When a sheet of 2H-SnS2 [P-3m1] (2 layers) is calculated with PBEsol+D3(BJ), the theoretical minimum direct band gap is 1.661 eV. As measured, bulk SnS2 (P-3m1) has a smallest direct gap of 2.88 eV (optical measurement).
When anti-NiAs-type niobium mononitride is calculated with CHGNet 0.3.0 (machine-learned potential), the volume is 10.9 Å3/atom. In the lab, it shows a volume of 10.55 Å³/atom (diffraction).
When intermetallic PtCoCu₄Ni₂ [P4/mmm] is calculated with EAM (force field), the formation energy referenced to the P4/mmm phases of PtCoNi₆ and PtCoCu₆ is 7.645 meV per atom.
When the (0001) surface of SnGe [R-3m] (7.2 Å film, hydrogen-capped) is calculated with PBEsol (remark: doubtful: it includes the strain energy of another functional's geometry), the γ (relative to bulk and molecular H₂) is 0.398 J/m².
When the (11-20) facet of Bi₄Te₂Se [R-3m] (film thickness 11.0 Å) is calculated with PBE (remark: doubtful: it includes the strain energy of another functional's geometry), the surface energy is 0.47 J/m².
We ran PBE0+D3(BJ)-ATM on the gallium scandium oxide GaScO₃ [Cm] and found that its theoretical widest gap in the density of states around EF is 5.216 eV and its theoretical energy gap between occupied and unoccupied states is 5.216 eV.
We ran PBE on SnTiCdZnO₆ [R3] and found that its theoretical E_gap is 2.44 eV.
When the (100) facet of intermetallic Au₃Bi [Pmmn] (film thickness 4.6 Å) is calculated with PBE+D4 (remark: doubtful), the electronic DOS in a window of about ±0.2 eV centered on the Fermi energy is 0.309 states/eV per atom.
We ran PBEsol on neutral antisite Co on the Sn sublattice in intermetallic Ru₂CoSn [Fm-3m] (pure-element reservoirs, 32-atom supercell) and found that its energy of formation is 1.22 eV.
We ran PBEsol on ordered In₀.₈Ga₀.₂Sb [Imm2] and found that its volume is 33.1 Å3/atom.
When a slab model of the (001) surface of hafnium monocarbide (with a thickness of about 12 Å) is calculated with PBE, the electronic DOS in a window of about ±0.2 eV centered on the Fermi energy is 0.146 states/eV per atom.
When a Cl-for-Se substitution (4-fold site) in potassium tetraselenoantimonate [R3c] (1-in-16 replacement) is calculated with PBEsol, the unit cell dimension a is 10.57 Å, the unit-cell parameter c is 15.48 Å, the mean shortest interatomic distance from the doping site is 3.162 Å and the change in cell volume per atom is -0.868 %.
When the (110) facet of intermetallic HfPdAl [F-43m] (film thickness 10.9 Å) is calculated with AM05, the electronic DOS in a window of about ±0.2 eV centered on the Fermi energy is 1.147 states/eV per atom.
We ran r2SCAN on a Nb-for-Ta substitution in a sheet of tantalum molybdenum selenide TaMoSe₄ (Nb doping level: 16.7%) (remark: doubtful) and found that its electronic DOS in a window of about ±0.4 eV centered on the Fermi energy is 0.461 states/eV per atom.
We ran HSE06@PBE on Rb₃CsAs₄O₈ [Pm] and found that its theoretical E_gap is 5.16 eV.
We ran PBE on the (11-20) facet of ZrHfCN [R3m] (film thickness 8.1 Å) and found that its WF is 3.09 eV.